| crystal | symmetry | method | result | experiment |
|---|---|---|---|---|
| Fe3Si | No. 225 | RPBE | modulus of elasticity in shear (isotropic) 84.2 GPa; isotropic Young's modulus 222 GPa; effective isotropic Poisson ratio 0.317; C11 255 GPa; C12 175 GPa; C13 175 GPa | shear modulus 88 GPa (experimental value quoted from Rausch and Kayser), Young's modulus 203.07 GPa, C11 232 GPa (single crystal, 293 K, ultrasonic), C12 156 GPa (single crystal, 293 K, ultrasonic) |
| ZrW2O8 | P213 | HSE06 | V/N 17.7 Å^3/atom | volume 17.44 Å³/atom (diffraction) |